DFT results

rhombohedral CrBr3; SCAN; computed smallest direct band-gap energy Eg,dir 2.52 eV; vs lab value: optical gap 1.68 eV (4.2 K, optical absorption)
Bi2ZnB2O7 (space group Pba2), structure relaxed at the r²SCAN level; HLE17; computed smallest direct band-gap energy Eg,dir 3.69 eV
TlSe-type TlInSe2; r2SCANh; cell length a 8.170 angstrom; c-axis lattice parameter 6.892 angstrom; vs lab value: a = 8.084, c = 6.844 Å (TlSe type, 298 K, X-ray powder diffraction)
half-Heusler TiNiSn (space group F-43m); r2SCAN+rVV10; cell volume per atom 17.0 A^3/atom; vs lab value: volume 17.44 Å³/atom (diffraction)